{"formula": "Na3Ba2CaP2As", "sg": "Amm2", "case": "on the lattice of Na3Ba2CaP2Sb", "xc": "DFT-HSE06", "computed smallest direct gap [eV]": 1.766}
{"formula": "LaZrPd2", "sg": "P4/mmm", "xc": "DFT-HSE06", "remark": "doubtful", "mean Fermi velocity [10⁵ m/s]": 5.041}
{"formula": "Sr2AgAs", "sg": "Fm-3m", "xc": "DFT-PBEsol", "lowest optical phonon at the zone centre (negative if imaginary) [cm⁻¹]": 72.56}
{"formula": "chalcopyrite lithium indium sulfide", "expt.": "LiInS2 (Pna21): highest zone-centre phonon 400.4 cm⁻¹ (single crystal, polarized infrared reflectivity fit)", "xc": "DFT-PBEsol", "remark": "without LO-TO splitting", "highest zone-center phonon frequency [cm-1]": 379}